Cs2W3O9(TeO3) [P63] by HSEsol → calculated band gap 4.07 eV
spinel mercury chromium selenide by HSEsol → calculated band gap 0.34 eV; vs experiment: band gap = 0.84 eV (spinel, 300 K, optical measurements)
tiemannite (mercuric selenide), on the r2SCAN+rVV10 structure by HSE06 → calculated band gap 0.00 eV; vs experiment: band gap = 0.0 eV (zero-gap material)
monoclinic gallium sesquisulfide [Cc, monoclinic] by r2SCAN0 → calculated band gap 4.02 eV; vs experiment: band gap = 3.05 eV (monoclinic, single crystal, 300 K, thermoreflectance)
Cs2CuNbSe4 [Fddd], on the r2SCAN+rVV10 structure by r2SCANh → calculated band gap 2.50 eV
rock salt NaCl by MS2 → calculated band gap 5.93 eV; vs experiment: band gap = 8.5 eV (NaCl type)
Fe2MnGa [Fm-3m] by r2SCAN0 → calculated band gap 0.00 eV
monoclinic TlGaSe2 [C2/c], on the r2SCAN+rVV10 structure by mBJ → calculated band gap 1.93 eV; vs experiment: band gap = 1.93 eV (indirect)
fergusonite lanthanum niobate by HSE06 → calculated band gap 5.88 eV; vs experiment: optical gap = 4.35 eV (from a fit that allows for excitons, at an unstated temperature, by diffuse reflectance, on a powder)
Sr4V2O4(Se2O5)(SeO3)4 [Fdd2] by HSE06 → calculated band gap 4.24 eV; vs experiment: band gap = 2.66 eV (powder, UV-vis diffuse reflectance)
pyrite-type RuS2 [Pa-3], on the r2SCAN structure by CAM-B3LYP → calculated band gap 4.67 eV; vs experiment: band gap = 1.3 eV (indirect)
Bi7O5F11 [C2] by HSE06 (remark: it relaxed far from the starting structure) → calculated band gap 5.34 eV; vs experiment: band gap = 4.05 eV (UV-vis diffuse reflectance)
monoclinic CuO [C2/c] by revPBE+D3 → calculated band gap 0.00 eV
ZnB12O14(OH)10 [P2_1/c, monoclinic] by PBE0 → calculated band gap 8.66 eV
In2BP3O12 [P63/m], on the r2SCAN structure by G0W0@PBE → calculated band gap 7.11 eV
rhombohedral B4C [R-3m], on the r2SCAN structure by CAM-B3LYP → calculated band gap 5.47 eV; vs experiment: band gap = 2.09 eV (optical measurements)
alpha-manganese molybdate by r2SCANh → calculated band gap 3.10 eV
demicheleite-(Br) (bismuth sulfide bromide) [Pnma, orthorhombic], on the r2SCAN+rVV10 structure by HISS → calculated band gap 2.97 eV; vs experiment: band gap = 1.88 eV (SbSI type)
defect chalcopyrite cadmium indium telluride, on the r2SCAN+rVV10 structure by QSGW → calculated band gap 2.11 eV; vs experiment: band gap = 1.2 eV (295 K, photocurrent spectroscopy)
Li2O [Fm-3m], on the r2SCAN structure by CAM-B3LYP → calculated band gap 9.99 eV; vs experiment: band gap = 8.0 eV
lithium tungsten oxide (Li2WO4) [R-3, rhombohedral] by HSE06, corrected for spin-orbit coupling → calculated band gap 6.86 eV; vs experiment: optical gap = 4.1 eV (direct-transition Tauc fit, Kubelka-Munk Tauc plot)
manganese bromide (MnBr2) [P-3m1, trigonal] by HSEsol → calculated band gap 4.54 eV; vs experiment: MnBr2 (P-3m1): band gap = 5.1 eV (film, 2 layers, 1.7 K, scanning tunnelling spectroscopy)
cuprous fluoride (CuF) [F-43m, cubic] by BEEF-vdW → calculated band gap 0.00 eV
BaHgS2 [Pmc21] by LDA → calculated band gap 1.08 eV
EuIn2As2 [P63/mmc] by HSE06 → calculated band gap 0.00 eV; vs experiment: EuIn2As2 (P63/mmc): band gap = 0.1 eV (doped, infrared interband onset)
cubic CaZrO3 [Pm-3m] by r2SCANh → calculated band gap 4.76 eV
MnV2O4 [Fd-3m] by r2SCAN → calculated band gap 0.22 eV
platinum diselenide (PtSe2) [P-3m1, trigonal] by r2SCAN, corrected for spin-orbit coupling → calculated band gap 0.55 eV; vs experiment: PtSe2 (1T, P-3m1): band gap = 0.62 eV (film, bilayer, scanning tunneling spectroscopy)
Ba3ThSe7 [Imm2, orthorhombic], on the r2SCAN+rVV10 structure by mTASK → calculated band gap 1.86 eV
demicheleite-(I) (BiSI) [Pnma], on the r2SCAN+rVV10 structure by CAM-B3LYP → calculated band gap 4.96 eV; vs experiment: band gap = 1.5 eV (powder, room-temperature diffuse reflectance)
manganese phosphorus triselenide (MnPSe3) [R-3, rhombohedral] by PBE+D3 (remark: D3 may have made this false) → calculated band gap 0.75 eV; vs experiment: band gap = 2.27 eV (rhombohedral van der Waals layered, optical absorption)
Cs2PdSe8 [I41/acd], on the r2SCAN+rVV10 structure by HSE06 → calculated band gap 2.03 eV